Simulation summary

W3ZrS6Se2 [Imm2] | PBE+D3(BJ) | mean atomic volume 18.9 Å³ per atom
Ir3Cu3Al2 [R-3m] | PET-OMat-S (machine-learned potential) | mean atomic volume 13.9 Å³ per atom
Cd5HgSe3Te3 [Cm] | CHGNet 0.3.0 (machine-learned potential) | mean atomic volume 33.2 Å³ per atom
wurtzite GaN [P63mc], -2% (0001) biaxial strain | PET-MAD-S 1.6 (machine-learned potential) | mean atomic volume 11.0 Å³ per atom [experiment: unstrained GaN (P63mc): volume = 11.52 Å³/atom (diffraction)]
TlBiMo2O6 [Pmm2], +1.5% (100) biaxial strain | rev-vdW-DF2 | mean atomic volume 13.4 Å³ per atom
simple cubic Si, starting from the Pm-3m structure | rev-vdW-DF2 | mean atomic volume 16.4 Å³ per atom [experiment: Si (Fd-3m): volume = 20.02 Å³/atom (298 K, diffraction)]
Sr2TiSnO6 [P4/mmm] | rigid-ion Morse (force field) | mean atomic volume 12.8 Å³ per atom
2H-WSe2, +1% uniaxial strain parallel to [11-20] | LDA | mean atomic volume 19.7 Å³ per atom [experiment: unstrained WSe2 (P63/mmc): volume = 20.15 Å³/atom (diffraction)]
ordered Si1.5Ge0.5C [P3m1], P = 4 GPa | GFN1-xTB (tight binding) | mean atomic volume 14.5 Å³ per atom
Al4N3P [Amm2] | r2SCAN | mean atomic volume 12.6 Å³ per atom
SrAl2B2O7 [R32] | PW91 | mean atomic volume 14.3 Å³ per atom [experiment: volume = 13.84 Å³/atom (diffraction)]
Mo3ReS4Se4 [Pm], -1.2% (001) biaxial strain | r²SCAN+D3(BJ) | mean atomic volume 18.8 Å³ per atom
ordered PbS0.5Se0.5 [R-3m], +1.5% (0001) biaxial strain | PET-MAD-S 1.6 (machine-learned potential) | mean atomic volume 28.5 Å³ per atom
gamma-Si3N4 [Fd-3m] | PBE | mean atomic volume 8.4 Å³ per atom [experiment: Si3N4 (P63/m): volume = 10.42 Å³/atom (diffraction)]
orthorhombic-I ZrO2 [Pbca] | PBEsol | mean atomic volume 11.7 Å³ per atom [experiment: ZrO2 (P21/c): volume = 11.88 Å³/atom (diffraction)]
RuCoNiSi6 [P3m1], at 10 GPa | PBE | mean atomic volume 13.1 Å³ per atom
ScLaBiFeO6 [R3] | SevenNet-l3i5+D3(BJ) (machine-learned potential) | mean atomic volume 12.9 Å³ per atom
GeSi [Fm-3m] | LDA | mean atomic volume 17.0 Å³ per atom
HfZr2N3 [I4/mmm], -0.8% uniaxial strain parallel to [001] | SevenNet-0 (machine-learned potential) | mean atomic volume 12.1 Å³ per atom
Si2CGe [P3m1], +2.25% uniaxial strain parallel to [1-100] | PBEsol | mean atomic volume 15.0 Å³ per atom
Li4BaSe2I2 [P4/mmm] | PBEsol | mean atomic volume 29.1 Å³ per atom
NbReSe4 [P-6m2] | PBE+D3(BJ) | mean atomic volume 20.1 Å³ per atom
Sn5SiGe6 [P31m] | PBEsol | mean atomic volume 27.1 Å³ per atom
Pb3SnTe4 [P4/mmm] | GFN1-xTB (tight binding) | mean atomic volume 28.9 Å³ per atom